Simulation summary

Formula; Space group; System; Method; Remark; Highest zone-center phonon frequency [cm⁻¹]; experiment
CaHgF4; Cmmm; -; PBEsol; without LO-TO splitting; 430; -
cubic CoO; Fm-3m; -; MACE-MPA-0 (machine-learned potential); "not the ground state; without LO-TO splitting"; 238; highest zone-centre phonon = 336 cm⁻¹ (at room temperature, by infrared reflectivity, on a single crystal)
As2Se3; -; isolated sheet, ε_biax = +0.8% in plane; r2SCAN; "doubtful: it relaxed to a cell whose proportions differ from the given one's by over 8%; without LO-TO splitting"; 292; -
Sr3HfMoO7; I4mm; -; MACE-MPA-0 (machine-learned potential); without LO-TO splitting; 637; -
Ti3HfCN3; Amm2; -; GFN1-xTB (tight binding); without LO-TO splitting; 592; -
rock-salt TiN; Fm-3m; +1.5% uniaxial strain along [001]; MEAM (force field); without LO-TO splitting; 488; -
ordered Hf0.5Ti0.5N; P4/mmm; ε_[110] = -1.6%, uniaxial; r2SCAN; without LO-TO splitting; 613; -
Al6PAs2Sb3; P3m1; +2.25% biaxial strain in the (0001) plane; PBEsol; without LO-TO splitting; 415; -
AuCuP; P4/nmm; -; PET-OMat-S (machine-learned potential); without LO-TO splitting; 356; -
cubic SrTiO3; Pm-3m; -4.5% uniaxial strain along [111], other dimensions held; LDA; without LO-TO splitting; 632; unstrained SrTiO3 (cubic perovskite, Pm-3m): highest zone-centre phonon = 546 cm⁻¹ (earlier experimental reports)
SnTi2S6; P-3m1; -; rev-vdW-DF2; without LO-TO splitting; 369; -
ordered Al0.75In0.25P; P-43m; under uniaxial strain of +1% in the [001] direction, other dimensions fixed; GFN1-xTB (tight binding); without LO-TO splitting; 353; -
C3Si; P-4m2; (001) biaxial strain, ε = +1%; PBEsol; without LO-TO splitting; 1042; -
Cd4S2SeTe; P3m1; -; r2SCAN; without LO-TO splitting; 287; -
ordered Sc0.5Al0.5N; Pna2_1; -; PBEsol; without LO-TO splitting; 733; -
zinc-blende CdSe; -; -; PBEsol; without LO-TO splitting; 167; zone-centre TO phonon = 169 cm⁻¹ (zincblende, 300 K)
ordered AlAs0.75Sb0.25; P3m1; -; PBEsol; without LO-TO splitting; 374; -
CdHg3STe3; Pmm2; under uniaxial strain of +2.25% in the [100] direction, other dimensions fixed; PBE; without LO-TO splitting; 209; -
Ag6AlSn; Pmm2; -; MACE-MPA-0 (machine-learned potential); without LO-TO splitting; 184; -
ordered Sn0.0625Si0.4375Ge0.5; P-4m2; -; GFN1-xTB (tight binding); without LO-TO splitting; 348; -
BO2N; -; sheet, +1% uniaxial strain in its plane, at right angles to a shortest lattice vector, other dimensions held; rev-vdW-DF2; without LO-TO splitting; 1284; -
Ni3In4; I4/mmm; -; PET-OMat-S (machine-learned potential); without LO-TO splitting; 163; -
BeCu4O6; R-3m; -; SevenNet-l3i5 (machine-learned potential); without LO-TO splitting; 613; -
InP; Pa-3; -; CHGNet 0.3.0 (machine-learned potential); without LO-TO splitting; 196; InP (zinc blende, F-43m): highest zone-centre phonon = 302 cm⁻¹ (confocal micro-Raman)
LiPdSn2; Fm-3m; -; PBEsol; without LO-TO splitting; 275; -
AlB2-type ZrB2; P6/mmm; +3.6% uniaxial strain along [11-20]; PET-OMat-S (machine-learned potential); without LO-TO splitting; 727; -
β-Zr2N2S; -; [1-100]–[11-20] shear strain: +0.75%; r2SCAN; without LO-TO splitting; 647; -
CsCl-type CuPd; -; (001) biaxial strain, ε = +2%; AM05; without LO-TO splitting; 219; -
Li2MnN2; P-3m1; ε_[1-100] = +0.75%, uniaxial; PBEsol; without LO-TO splitting; 671; -
HfNb; C2/m; -; MACE-MPA-0 (machine-learned potential); without LO-TO splitting; 159; -
TiAgAl2; R3m; -; EAM (force field); without LO-TO splitting; 279; -
NbMo; Pm-3m; -; PET-MAD-S 1.6 (machine-learned potential); without LO-TO splitting; 205; -